First-principles data

formula & symmetry & system & functional & remark & result & experiment \\
\hline
NaSeTeTi & R3m & at 8 GPa & r²SCAN+rVV10 & - & average DOS within approximately ±0.2 eV of the Fermi level 0.600 states/eV per atom; average v_F 3.236 10⁵ m/s & - \\
Pd-Cu-Sn compound PdCuSn2 & P-3m1 & - & SevenNet-0 (machine-learned potential) & - & frequency of the lowest Γ-point optical mode (negative values denote imaginary frequencies) 36.16 cm^-1 & - \\
WC-type MoN & P-6m2 & - & PET-MAD-S 1.6 (machine-learned potential) & - & atomic volume 10.1 Å³/atom & MoN (P63mc): volume = 10.01 Å³/atom (diffraction) \\
ordered Hf0.5Ti0.5N & P-6m2 & - & DFT (PBE) & - & ΔH_f -1.64 eV per atom & - \\
CGeSiTa & R3m & - & PET-OMAD-S (machine-learned potential) & without LO-TO splitting & top zone-centre optical mode 668 cm^-1 & - \\
Al4PAs3 & R3m & -1.5% biaxial strain in the (0001) plane & DFT (PBEsol) & - & calculated smallest direct gap 2.054 eV & - \\
ordered Ga0.8In0.2N & R-3m & on the lattice of Sc4InN5 & DFT (PBEsol) & - & average DOS within approximately ±0.2 eV of the Fermi level 0.201 states/eV per atom & - \\
Co-Al-Fe compound Co4Al3Fe & P4/mmm & +3% biaxial strain in the (100) plane & DFT (LDA) & - & largest single-site spin moment (m_max) 2.837 μ_B & - \\
GaAlO3 (gallium aluminum oxide) & Cm & -4.5% biaxial strain in the (001) plane, other dimensions held & DFT (PBEsol) & - & hole eff. mass (directional harmonic avg.) 2.259 mₑ; E_strain 55.95 meV/atom; mean in-plane normal stress in the tension-positive convention -20.45 GPa & - \\
GaInPSb & P3m1 & +2.4% biaxial strain in the (0001) plane, other dimensions held & DFT (LDA) & - & E_strain 13.76 meV/atom; mean in-plane normal stress in the tension-positive convention 3.305 GPa & - \\
ordered Hf0.5Zr0.5N & P-6m2 & on the lattice of HfTiN2 & rSCAN & - & total density of states (TDOS) at E_F 0.236 states/eV per atom & - \\
AlIn2GaAs2Bi2 & Pmm2 & on the lattice of AlIn2GaAs2Sb2 & DFT (PBEsol) & doubtful & average DOS within approximately ±0.2 eV of the Fermi level 0.030 states/eV per atom & - \\
Ti4FeIr2Co & R-3m & - & MACE-MPA-0 (machine-learned potential) & - & bulk elastic modulus 182 GPa & - \\
ZrScInC & P-6m2 & - & DFT (PBE) & - & calculated E_g 0.00 eV & - \\
C2SiTi & P3m1 & - & PBE+D2 & doubtful & hole eff. mass (directional harmonic avg.) 0.410 mₑ & - \\
Ge2SSe3 & C2 & -1.6% uniaxial strain along [001] & DFT (PBE) & - & E_strain 0.469 meV/atom; uniaxial stress (+ tensile, − compressive) -0.327 GPa & - \\
Al4S2SeTe & P3m1 & at 3 GPa & r²SCAN+D3(BJ) & without LO-TO splitting & top zone-centre optical mode 489 cm^-1 & - \\
aluminum orthotantalate & C2/m & -1.5% biaxial strain in the (001) plane & DFT (PBE) & - & atomic volume 11.8 Å³/atom & unstrained AlTaO4 (C2/m): volume = 11.73 Å³/atom (diffraction) \\
BiSb5Se9 & - & two-dimensional (2D) nanosheet, +2.4% uniaxial strain in its plane, at right angles to a shortest lattice vector, other dimensions held & LAK & doubtful & hole eff. mass (directional harmonic avg.) 0.600 mₑ & - \\
CN2Ta3 & R32 & - & DFT (PBE) & - & average DOS within approximately ±0.2 eV of the Fermi level 0.441 states/eV per atom & - \\
ZrW5N6 (zirconium tungsten nitride) & C2/m & - & DFT (PBE) & - & average DOS within approximately ±0.4 eV of the Fermi level 0.429 states/eV per atom & - \\
CdHg2S3 (cadmium mercury sulfide) & Imm2 & - & RPBE & - & θ_D^el 189.4 K & - \\
Ag-Cu-Ni-Sn compound Ag2Cu3NiSn2 & Pm & +2% uniaxial strain along [001] & DFT (PBEsol) & - & maximum distance from Ag to its first-shell neighbors 3.061 Å; average lateral strain -0.816 % & - \\
LaBiAl2O6 (lanthanum bismuth aluminum oxide) & R32 & -1% biaxial strain in the (0001) plane & HSE06@PBE & - & calculated smallest direct gap 4.169 eV & - \\
GeSiC2 & Pmm2 & - & GFN1-xTB (tight binding) & doubtful: it relaxed to a cell whose proportions differ from the given one's by over 8% & atomic volume 17.7 Å³/atom & - \\
L12 Fe3Ge & - & - & PET-OMat-S (machine-learned potential) & without LO-TO splitting & top zone-centre optical mode 284 cm^-1 & - \\
ZrO2 & P42/nmc & +2% uniaxial strain along [100], other dimensions held & DFT (PBEsol) & - & calculated E_g 3.81 eV & unstrained ZrO2 (tetragonal, P42/nmc): band gap = 5.8 eV \\
Mg-Ag compound MgAg2 & Immm & - & DFT (PBE) & - & calculated E_g 0.00 eV & - \\
K2AuYCl6 (potassium gold yttrium chloride) & Fm-3m & - & DFT (PBE) & doubtful & m_e* 0.41 mₑ & - \\
molybdenum tetraboride & Immm & - & PET-OMat-S (machine-learned potential) & without LO-TO splitting & top zone-centre optical mode 824 cm^-1 & - \\
beta-NaFeO2-type zinc germanium dinitride & - & +3% biaxial strain in the (001) plane & DFT (PBEsol) & - & lattice parameter a 5.623 Å; lattice constant b 6.613 Å; cell parameter along the c axis 5.118 Å; volumetric mass density 5.795 g/cm^3; mean nearest-neighbour distance 1.929 Å; shortest Ge nearest-neighbour distance 1.885 Å & ZnGeN2 (Pna21): a = 5.45 Å (powder, neutron diffraction, on the paper's own axes) \\
ordered Cd0.25Zn0.75S & P3m1 & +2.4% uniaxial strain along [0001] & DFT (PBE) & - & lattice parameter a 3.896 Å; cell parameter along the c axis 13.28 Å; volumetric mass density 4.157 g/cm^3; mean nearest-neighbour distance 2.400 Å; shortest Cd nearest-neighbour distance 2.514 Å; maximum distance from Cd to its first-shell neighbors 2.582 Å & - \\